Co2AlSi2 [P-3m1], +0.75% biaxial strain in the (10-10) plane by hybrid DFT (HSE06) → volume per atom 12 Å³ per atom
MgSe [R3m], under uniaxial strain of +2% in the [11̄00] direction by revTPSS → volume per atom 27 Å³ per atom
SeS₃ [P1] by rVV10 → volume per atom 26 Å³ per atom
TaZr₂S₅Se [P3m1] by HSE06+D3(BJ) → volume per atom 20 Å³ per atom
HgAl₂Se₄ [P4̄2m] by B1WC → volume per atom 25 Å³ per atom; vs measured: HgAl2Se4 (I-4): volume = 24.99 Å³/atom (diffraction)
Ca₂MgNBi [P4/mmm] by vdW-DF → volume per atom 22 Å³ per atom
Ge2SiC [P-4m2] by TPSS → volume per atom 17 Å³ per atom
Ba₂ScZrO₆ [Fm3̄m] by MACE-MPA-0 (machine-learned potential) → volume per atom 15 Å³ per atom
KAgC2 [P4/mmm] by rMS-RPBEl → volume per atom 27 Å³ per atom
Ga3AlSb4 [Amm2], +2.4% uniaxial strain along [001] by DFT (PBEsol) → volume per atom 29 Å³ per atom
In₇Zn₂ [P3̄1m] by MS-PBEl → volume per atom 24 Å³ per atom
IrAsS [Pca2₁] by DFT (PBEsol) → volume per atom 16 Å³ per atom
La₄Ag₃Zn [P4/mmm], at 8 GPa by AM05 → volume per atom 23 Å³ per atom
K2Li2SeTe [P4mm] by PET-OMat-S (machine-learned potential) → volume per atom 28 Å³ per atom
Ta2NbWRu2 [Cmmm], +3% uniaxial strain along [001] by DFT (PBEsol) → volume per atom 16 Å³ per atom
Sc₂Pb [P6₃/mmc] by DFT (r2SCAN) → volume per atom 23 Å³ per atom
chalcopyrite CuAlS2 [I-42d] by DFT (PBEsol) → volume per atom 18 Å³ per atom; vs measured: volume = 18.57 Å³/atom (diffraction)
Sc2PBi [P63/mmc] by optB88-vdW → volume per atom 23 Å³ per atom
Ca₆InGaO₂ [Fm3̄m] by DFT (r2SCAN) → volume per atom 22 Å³ per atom
Mn₂PtB₂ [Cmmm] by DFT (PBEsol) (remark: doubtful: it relaxed to a cell whose proportions differ from the given one's by over 8%) → volume per atom 10 Å³ per atom
Al₄Se₃O₂ [C2/m] by DFT (PBEsol) → volume per atom 16 Å³ per atom
Hf₃TiMo₂Pt₂ [I4mm] by MACE-MPA-0 (machine-learned potential) → volume per atom 18 Å³ per atom
BaSr₂CaS₄ [P2/m] by PET-MAD-S 1.6+D3(BJ) (machine-learned potential) → volume per atom 28 Å³ per atom
Rb₃K₂AgSb₂ [R3̄m] by revPBE0 → volume per atom 42 Å³ per atom
Nb₂Si [I4/mcm] by PET-OMAD-S (machine-learned potential) → volume per atom 16 Å³ per atom
Ca3AuAl3Si2 [P-62m] by MACE-MPA-0 (machine-learned potential) → volume per atom 20 Å³ per atom
Cs₂SrCaCl₆ [Fm3̄m] by DFT (r2SCAN) → volume per atom 34 Å³ per atom
Cs2AgBiBr6 [Fm-3m], at 6 GPa by DFT (PBEsol) → volume per atom 30 Å³ per atom
Al₂In₃P₄Sb [R3m] by DFT (PBEsol) → volume per atom 25 Å³ per atom
CGe2Pb2Si3 [C2] by PET-MAD-S 1.6 (machine-learned potential) → volume per atom 22 Å³ per atom
CuAgAl₂C₂O₂Cl₈ [P1] by r2SCAN+D3(BJ) → volume per atom 24 Å³ per atom
FePt3 [P4/mmm] by MACE-MPA-0 (machine-learned potential) → volume per atom 15 Å³ per atom; vs measured: FePt3 (Pm-3m): volume = 14.42 Å³/atom (diffraction)